Calculated properties

* Mg₂Pd₃In (space group No. 166), (10-14) surface plane: r2SCAN meta-GGA (remark: perhaps lowered by a distortion) surface energy 1.04 J/m²
* Zr₂InN (space group No. 194): r2SCAN meta-GGA bulk modulus 143 GPa
* AgZn₂GaS₄ (space group No. 31): r2SCAN meta-GGA formation energy -0.80 eV per atom
* Cu₂CdSiSe₃S (space group No. 8): r2SCAN, of the electrons alone, at long wavelengths birefringence 0.066, refractive index 2.826
* Ca3PbTi4O12 (space group Pm): HSE06 hybrid DFT formation energy -3.03 eV per atom
* Cu₂MgGeTe₄ (space group No. 121): r2SCAN meta-GGA volume 28.5 Å³ per atom
* Sc₃TaN₄ (space group No. 65): r2SCAN meta-GGA volume 11.0 Å³ per atom
* α-ThSi2-type LaGe₂: r2SCAN meta-GGA rise of the highest Raman-active line for 1% of linear compression 7.41 cm⁻¹
* Nb₂O₅ (space group No. 59): r2SCAN meta-GGA volume 14.0 Å³ per atom; vs experiment: Nb2O5 (C2/c): volume = 11.91 Å³/atom (diffraction)
* Zn2BeO3 (space group Imm2): r2SCAN+rVV10 density 5.29 g/cm³, energy above competing phases 60 meV/atom, cohesive energy 4.69 eV/atom
* Li₂SrBr₄ (space group No. 62), (111) surface plane: r2SCAN+rVV10 surface energy 0.35 J/m²
* La2FeCrO6 (space group P21/c): HSE06, on the structure from r2SCAN+U, of the electrons alone, at long wavelengths refractive index 2.265, birefringence 0.026
* K₃Sc(BO₃)₂ (space group No. 164), gap: own, wavelength: 589, thickness: 500: r2SCAN with independent particles and r2SCAN0's gap, at 589 nm refractive index at 589 nm, if that lies below the direct gap 1.625, birefringence at 589 nm, if that lies below the direct gap 0.045
* MgMo2O4 (space group Fd-3m): Boltzmann equation in r2SCAN+U (remark: without scattering by spins) ratio of the best direction's lattice thermal conductivity to the worst's at 300 K by the Boltzmann equation in r2SCAN+U 1.00, lattice thermal conductivity in its worst direction at 300 K by the Boltzmann equation in r2SCAN+U 30.11 W/(m K), mean lattice thermal conductivity at 300 K by the Boltzmann equation in r2SCAN+U 30.11 W/(m K), mean lattice thermal conductivity in r2SCAN+U at 300 K in grains of 20 nm 5.99 W/(m K)
* HfZr4C5 (space group I4/mmm), element: C: r2SCAN, harmonic lowest optical phonon at Γ (negative if imaginary) by r2SCAN 110 cm⁻¹, highest phonon at Γ without the LO shift by r2SCAN 600 cm⁻¹, lowest phonon among the waves that double the cell (negative if imaginary) by r2SCAN 59 cm⁻¹, most imaginary phonon (negative, or 0 if there is none) by r2SCAN 0 cm⁻¹, top of the phonon spectrum by r2SCAN 680 cm⁻¹, mean phonon frequency by r2SCAN 368 cm⁻¹
* Mg₃TeO₆ (space group No. 148), (01-12) surface plane: r2SCAN+rVV10 surface energy 1.53 J/m²